Calculated properties

α-cuprous azide | AM05 (remark: it relaxed far from the starting structure) | atomic volume: 49.2 Å^3/atom
CeNiC2 (space group Amm2) | BLYP (remark: in its own antiferromagnetic order) | net magnetic moment μ: 0.00 Bohr magnetons per atom
CsCl-type HfRh | PBE0 | net magnetic moment μ: 0.20 Bohr magnetons per atom
Cs2PdSe8 (space group I41/acd) | vdW-DF3-opt2 | calculated smallest direct gap: 1.03 eV
tetragonal scheelite BiVO4 (space group I41/a) | r2SCAN meta-GGA | calculated smallest direct gap: 2.45 eV
KCu3S2 (space group C2/m) | r2SCAN+D4 | formation enthalpy: -0.56 eV/atom
CsSbS2 (space group P21/c) | HSE06, corrected for spin-orbit coupling | formation enthalpy: -0.79 eV/atom
rutile manganous fluoride | r2SCAN0 | formation enthalpy: -3.19 eV/atom; vs measured: formation enthalpy = -189 kcal/mol (single crystal, 298 K)
D03 Fe3Ga (space group Fm-3m) | optB86b-vdW | G_iso: 59.2 GPa | isotropic Young's modulus: 161 GPa | ν_iso: 0.357 | C11: 204 GPa | C12: 178 GPa | C13: 178 GPa
sphalerite-type cadmium(II) selenide | revPBE | formation enthalpy: -0.63 eV/atom; vs measured: CdSe (α, P63mc): formation enthalpy = -142 kJ/mol (298.15 K, third-law evaluation of vapour pressures, Knudsen torsion effusion)
rock salt NaCl | HSE06+D3 | calculated band-gap energy: 6.77 eV; vs measured: band gap = 8.97 eV
strontium dioxide (SrO2) (space group I4/mmm) | DFT (PBEsol) | atomic volume: 13.6 Å^3/atom; vs measured: volume = 13.76 Å³/atom (diffraction)
C15 YIr2 (space group Fd-3m) | HSEsol | atomic volume: 17.3 Å^3/atom; vs measured: volume = 17.75 Å³/atom (diffraction)
bcc vanadium metal | r2SCAN meta-GGA | V spin moment: 0.00 μB
ferrous chromite (FeCr2O4) (space group Fd-3m) | PBEsol, Reuss's bound at 300 K, on the crystal relaxed again in that | K0: 188 GPa; vs measured: bulk modulus = 203.3 GPa (chromite, spinel, single crystal, 298 K, adiabatic)
CsCl-type caesium bromide | AM05 | K0: 12 GPa; vs measured: bulk modulus = 15.7 GPa (B2 (CsCl-type))
titanium trisulphide (TiS3) (space group P21/m) | r2SCANh | lattice constant a: 5.028 Å | cell length b: 3.409 Å | unit cell dimension c: 9.038 Å | angle β between lattice vectors a and c: 97.49 deg; vs measured: a = 4.973, b = 3.405, c = 8.815 Å (powder XRD at room temperature, on the paper's own axes)
cubic Laves phase LaRu2 | r2SCAN+D4 | formation enthalpy: -0.09 eV/atom
Ni3TeO6 (space group R3) | BLYP | formation enthalpy: -0.82 eV/atom; vs measured: formation enthalpy = -1265 kJ/mol, or -1.311 eV/atom (powder, 298 K, transpiration vapour pressure)
β-sodium ferrite | AM05 | Fe spin moment: 3.13 μB; vs measured: ordered moment = 4.2 μB (β, for Fe, 290 K)
mullite-type Bi2Ga4O9 | r2SCAN, corrected for spin-orbit coupling | formation enthalpy: -1.78 eV/atom
LBO (LBO) | DFT (PBE) | lattice constant a: 8.511 Å | unit cell dimension c: 5.256 Å; vs measured: a = 8.444, b = 7.377, c = 5.189 Å (173 K, diffraction, on the paper's own axes)
Zr5Pb3 (space group P63/mcm) | vdW-DF2 | lattice constant a: 8.862 Å | unit cell dimension c: 6.010 Å; vs measured: a = 8.529, c = 5.852 Å (diffraction)
rock-salt KBr (space group Fm-3m), on the r2SCAN+rVV10 structure | DD-r2SCANH with spin-orbit coupling | calculated band-gap energy: 7.53 eV; vs measured: band gap = 7.5 eV (NaCl structure, approximate value)
marcasite-type osmium diphosphide | revPBE+D3 | formation enthalpy: -0.65 eV/atom; vs measured: formation enthalpy = -31.5 kcal/mol (298 K)
strontium monoaluminate (SrAl2O4) (space group P21) | AM05 | calculated smallest direct gap: 4.41 eV; vs measured: band gap = 6.5 eV
CsTmCdTe3 (space group Cmcm), lattice parameters and atomic positions from r2SCAN+rVV10 | LAK (remark: 4f levels left out) | calculated band-gap energy: 1.94 eV; vs measured: band gap = 2.01 eV (orthorhombic)
L12 PdAu3 (space group Pm-3m) | revPBE+D3 | atomic volume: 16.2 Å^3/atom
anhydrous lithium hydroxide (LiOH) (space group P4/nmm) | HSE06+D3 | calculated smallest direct gap: 6.29 eV
K4Nb2S11 (space group Pca21) | r2SCAN-L | lattice constant a: 13.219 Å | cell length b: 7.456 Å | unit cell dimension c: 18.021 Å; vs measured: a = 13.107, b = 7.471, c = 17.966 Å (293 K, diffraction, on the paper's own axes)
LiCrGe2O6 (space group P21/c) | r2SCAN+rVV10 | atomic volume: 10.7 Å^3/atom; vs measured: volume = 10.79 Å³/atom (295 K, diffraction)
CsCl-type TmAu (space group Pm-3m) | BLYP | formation enthalpy: -0.98 eV/atom